## trigonal AlBN2 (P3m1), P = 4 GPa
DFT-PBEsol results
theoretical minimum direct band gap: 5.117 eV

## hexagonal CaCu2Ga3 (P6/mmm)
WC results
density of electronic states g(E) within roughly 0.2 eV on either side of the Fermi level: 0.252 states/eV per atom

## orthorhombic Nb4CN3 (Cmm2)
DFT-r2SCAN results
crystal density: 8.031 g/cm3
mean distance to the closest neighbouring atom: 2.230 Å
lattice parameter along the a axis: 5.729 Å
unit cell dimension b: 5.957 Å
lattice parameter c: 5.158 Å
average distance from the Nb site to its 6 nearest neighbors: 2.238 Å

## triclinic Cd4Hg2S4TeSe (P1)
HLE16 results
effective mass of electrons: 0.17 m_e

## trigonal V2W3CN4 (P3m1)
DFT-PBEsol results
lowest zone-center optical phonon frequency (negative if imaginary): 87.03 cm⁻¹
ab-plane electron-phonon resistivity at 300 K: 22.54 micro-ohm cm
c-axis resistivity due to electron-phonon scattering at 300 K: 23.65 micro-ohm cm
electron-phonon coupling constant λ: 0.480
electron MFP at 300 K: 6.045 nm

## Cu2O (Pn-3m), +0.75% uniaxial strain along [111]
rigid-ion Morse (force field) results
cell volume per atom: 13.0 A^3/atom
experiment: unstrained Cu2O (Pn-3m): volume 12.97 Å³/atom (diffraction)

## trigonal ScAgSe2 (P3m1)
DFT-r2SCAN results
lowest zone-center optical phonon frequency (negative if imaginary): 48.37 cm⁻¹

## tetragonal Cd3SnSe4 (I-42m), uniaxial strain ε = -2% along [100]
MACE-MPA-0 (machine-learned potential) results
cell volume per atom: 32.5 A^3/atom